Computed values

| Crystal | Space group | Case | Method | Remark | Result | experimental value |
|---|---|---|---|---|---|---|
| CdZn<sub>4</sub>Se<sub>3</sub>Te<sub>2</sub> | R3m | - | N12 | - | formation enthalpy -0.49 eV per atom | - |
| NaLiMg<sub>2</sub>I<sub>6</sub> | Cm | - | r²SCAN | - | electron band mass 0.33 m0 | - |
| Pd<sub>3</sub>Pt<sub>3</sub>Ag<sub>2</sub> | P2/m | - | EAM (force field) | - | volume 15.1 Å³/atom | - |
| Ta2W2MoN5 | P3m1 | - | PBEsol+DMFT | - | maximum dynamically screened moment of a d shell in the paramagnetic state 0.122 μ_B; instantaneous d-shell moment (maximum over sites) 1.701 μ_B; effective mass enhancement 1.045 | - |
| rock-salt GaTe | Fm-3m | -1% uniaxial strain along [111] | rMS-RPBEl | - | volume 25.1 Å³/atom | unstrained GaTe (C2/m): volume = 29.94 Å³/atom (diffraction) |
| ZrTiVS<sub>6</sub> | P3m1 | constrained to the ZrTiSnS<sub>6</sub> lattice | HSE06+D3(BJ) | - | magnetic moment 0.11 μ_B/atom | - |
| ordered Ga<sub>0.5</sub>Al<sub>0.5</sub>N | R-3m | - | DFT-LDA | - | calculated bandgap energy 1.90 eV | - |
| Pd2AuInSn | P3m1 | - | MACE-MPA-0 (machine-learned potential) | - | formation enthalpy -0.40 eV per atom | - |
| ScCu<sub>4</sub>Al | F-43m | - | vdW-DF-C09 | - | density of electronic states g(E) within roughly 0.2 eV on either side of the Fermi level 0.172 states/eV per atom | - |
| ordered MgS<sub>0.8</sub>Te<sub>0.2</sub> | R3m | - | HSE | - | calculated minimum direct band gap 2.109 eV | - |
| RbFeSe<sub>2</sub> | I-4m2 | - | GGA-PBEsol | not the ground state | density of electronic states g(E) within roughly 0.2 eV on either side of the Fermi level 0.907 states/eV per atom; mean magnitude of the group velocity on the Fermi surface 2.974 10⁵ m/s; spin polarisation near the Fermi level -14.54 %; modulus of rigidity (Hill average) 19.99 GPa; Hill Young's modulus E<sub>H</sub> 49.24 GPa; c<sub>11</sub> 59.47 GPa | - |
| In4NPAs2 | P3m1 | -1.5% biaxial strain in the (10-10) plane | SevenNet-0 (machine-learned potential) | - | energy relative to the unstrained structure 2.483 meV atom⁻¹; ⟨σ<sub>∥</sub>⟩ (tension positive) -1.066 GPa | - |
| CsCl-type RhIn | Pm-3m | -1.6% biaxial strain in the (110) plane | HISS | - | volume 15.9 Å³/atom | unstrained RhIn (Pm-3m): volume = 16.32 Å³/atom (diffraction) |
| Mn<sub>3</sub>Co<sub>5</sub>RuBi<sub>3</sub> | Imm2 | - | GGA-PBEsol | - | density of electronic states g(E) within roughly 0.4 eV on either side of the Fermi level 0.581 states/eV per atom; spin polarisation near the Fermi level 8.65 %; ω<sub>max</sub>(Γ) of the simulation cell 227.5 cm-1; maximum site-projected spin moment 3.511 μ_B; energy of mixing ΔE<sub>mix</sub> (reference states: MnRu<sub>2</sub>Bi and MnCo<sub>2</sub>Bi, both in space group Fm-3m) 13.77 meV atom⁻¹ | - |
| Al4BP5 | R3m | - | HSE | - | calculated bandgap energy 1.96 eV | - |
| In<sub>3</sub>GaSe<sub>3</sub>S | Cm | under uniaxial strain of +1% in the [001] direction | DFT-LDA | - | calculated bandgap energy 0.34 eV | - |